We ran HSEsol on C2GeSi4Sn5 (#8) and found that its volume is 21.1 Å³/atom.
When C6Si3TaTi2 (#156) is calculated with PET-MAD-S 1.6 (machine-learned potential), the formation energy is -0.23 eV/atom.
We ran TM on BNiRh2Sc (#123) (biaxial ε∥ = +3%, (110) plane) and found that its volume is 13.4 Å³/atom.
When AcCsTe2 (#166) is calculated with HSE06, the calculated band gap is 2.56 eV.
We ran PBEsol on Ca2NiPdZn (#44) (10 GPa) and found that its density of states within about 0.2 eV of the Fermi level is 0.448 states/eV per atom.
When CuMg3Rh2 (#65) is calculated with LDA (remark: doubtful: it includes the strain energy of another functional's geometry), the formation energy is -0.37 eV/atom.
When GaAlB3N5 (R3m) (at 20 GPa) is calculated with HSE06, the calculated smallest direct gap is 4.910 eV.
We ran DD-PBE0 on Al2InP3 (#119) (under biaxial strain of +2% in the (001) plane, other dimensions fixed) and found that its calculated smallest direct gap is 2.387 eV.
When Ni2SnSb (P-6m2) (+2.4% biaxial strain in the (0001) plane, other dimensions held) is calculated with AM05, the density of states within about 0.2 eV of the Fermi level is 0.519 states/eV per atom, the mean Fermi velocity is 6.350 10⁵ m/s, the energy relative to the unstrained cell is 16.84 meV/atom and the mean in-plane stress, positive in tension is 6.358 GPa.
We ran PBEsol on AlMoRh2 (#139) and found that its bulk modulus is 246 GPa.
When Ba2IrZnN (P4/mmm) (+1% uniaxial strain along [110]) is calculated with N12, the volume is 24.8 Å³/atom.
When cinnabar-type CdTe (#152) (uniaxial strain ε = +0.5% along [1-100]) is calculated with HSE06, the lowest optical phonon at the zone centre (negative if imaginary) is 23.06 cm⁻¹.
We ran OFR2 on CoNi5 (#187) and found that its calculated band gap is 0.00 eV.
We ran HLE17 on La6OSSc2 (#225) and found that its density of states within about 0.4 eV of the Fermi level is 2.524 states/eV per atom.
We ran HSE06 on B19 WIr (Pmma) (-2.25% biaxial strain in the (010) plane, other dimensions held) and found that its calculated band gap is 0.00 eV.
We ran PET-OMat-S (machine-learned potential) on LuRh2PtB (P4/mmm) and found that its elastic constant C44 is 50.59 GPa, its Poisson's ratio (Hill average) is 0.327, its longitudinal speed of sound in a polycrystal is 4.701 km/s, its transverse speed of sound in a polycrystal is 2.384 km/s and its elastic Debye temperature is 324.0 K.
When α-O5V2 is calculated with r2SCAN (remark: without LO-TO splitting), the highest zone-center phonon is 1055 cm-1. Experimentally, O5V2 (Pmmn) has a highest zone-centre phonon of 992 cm⁻¹ (Raman spectroscopy).
When OSn2V6 (#164) (in the Ti6Sn2O lattice) is calculated with HSE06, the calculated band gap is 0.00 eV.
When Ba2OS3Sn (#71) is calculated with PBEsol, the elastic Debye temperature is 282.8 K.
When Cs4PbSb4Sn3 (#156) (biaxial ε∥ = -0.8%, (10-10) plane) is calculated with evGW@r2SCAN, the calculated smallest direct gap is 0.405 eV.
We ran PBEsol+SOC on ordered Cd0.5Mg0.5S (#123) (remark: doubtful: the gap is so narrow that the bands may be crossed or inverted) and found that its calculated band gap is 0.08 eV.
We ran PET-OMat-S (machine-learned potential) on AlB2InP4 (#6) and found that its volume is 17.2 Å³/atom.
When ilmenite NiTiO3 (R-3) (-1% uniaxial strain along [0001]) is calculated with B3LYP (remark: not the ground state; without LO-TO splitting), the highest zone-center phonon is 709 cm-1. In experiments on unstrained NiTiO3 (R-3), the highest zone-centre phonon is 705 cm⁻¹ (powder, Raman spectroscopy).
We ran LDA on CuFeNi2 (#123) (in the FePd2Cu lattice) and found that its density of states within about 0.2 eV of the Fermi level is 1.002 states/eV per atom, its mean Fermi velocity is 3.088 10⁵ m/s, its spin polarisation near the Fermi level is -61.77 % and its largest spin moment on one atom is 2.779 μB.